{"formula": "Sm2TiO5", "sg": "Pnma", "xc": "r2SCAN meta-GGA", "volume [Å3/atom]": 14.2}
{"formula": "aluminium cyclohexaphosphate (AlP3O9)", "xc": "r2SCAN meta-GGA", "volume [Å3/atom]": 14.1, "experiment": "volume 13.98 Å³/atom (296 K, diffraction)"}
{"formula": "α-CuAlCl4", "xc": "r2SCAN meta-GGA", "volume [Å3/atom]": 24.6, "experiment": "CuAlCl4 (Pna21): volume 25.06 Å³/atom (293 K, diffraction)"}
{"formula": "Ta4CN", "sg": "C2/m", "xc": "r2SCAN meta-GGA", "volume [Å3/atom]": 13.6}
{"formula": "MgCd2Te3", "sg": "Cc", "xc": "r2SCAN+rVV10", "volume [Å3/atom]": 34.2}
{"formula": "RuN2", "sg": "Pnnm", "xc": "r2SCAN meta-GGA", "volume [Å3/atom]": 9.0}
{"formula": "ScZr3N4", "sg": "Pm-3m", "xc": "r2SCAN meta-GGA", "volume [Å3/atom]": 11.9}
{"formula": "Li2MnBr4", "sg": "Cmmm", "xc": "r2SCAN+U", "volume [Å3/atom]": 23.9}
{"formula": "MgCr2S4", "sg": "Fd-3m", "xc": "r2SCAN meta-GGA", "volume [Å3/atom]": 18.8}
{"formula": "La3GaOS5", "sg": "Pnma", "xc": "r2SCAN meta-GGA", "volume [Å3/atom]": 22.0, "experiment": "volume 21.67 Å³/atom (diffraction)"}
{"formula": "MgCdTe2", "sg": "Pm", "xc": "r2SCAN+rVV10", "volume [Å3/atom]": 34.2}
{"formula": "BaPdO2", "sg": "Cmcm", "xc": "r2SCAN meta-GGA", "volume [Å3/atom]": 19.0}
{"formula": "Eu2H3Cl", "sg": "P-3m1", "xc": "r2SCAN meta-GGA", "volume [Å3/atom]": 15.8}
{"formula": "PdAlCrO6", "sg": "P42nm", "xc": "r2SCAN meta-GGA", "volume [Å3/atom]": 9.6}
{"formula": "Zn2Mn3O8", "sg": "C2/m", "xc": "r2SCAN+U", "volume [Å3/atom]": 10.2}
{"formula": "RbCdCl3", "sg": "Pnma", "xc": "r2SCAN+rVV10", "volume [Å3/atom]": 26.6, "experiment": "volume 26.90 Å³/atom (diffraction)"}
{"formula": "low-temperature Li3AsO4", "xc": "r2SCAN meta-GGA", "volume [Å3/atom]": 10.4}
{"formula": "Cd2SnGeAs4", "sg": "I-4", "xc": "r2SCAN+rVV10", "volume [Å3/atom]": 26.4}
{"formula": "SrPtIrO6", "sg": "P312", "xc": "r2SCAN meta-GGA", "volume [Å3/atom]": 14.1}
{"formula": "Rb2AgIrCl6", "sg": "Fm-3m", "xc": "r2SCAN+rVV10", "volume [Å3/atom]": 25.0}
{"formula": "K3B6O10Cl", "sg": "R3m", "xc": "r2SCAN meta-GGA", "volume [Å3/atom]": 13.0, "experiment": "volume 12.91 Å³/atom (293 K, diffraction)"}
{"formula": "BaN", "sg": "C2/m", "xc": "r2SCAN+rVV10", "volume [Å3/atom]": 24.0}
{"formula": "AgScHfS4", "sg": "Imma", "xc": "r2SCAN meta-GGA", "volume [Å3/atom]": 21.9}
{"formula": "CuCo4GaS8", "sg": "F-43m", "xc": "r2SCAN meta-GGA", "volume [Å3/atom]": 15.5}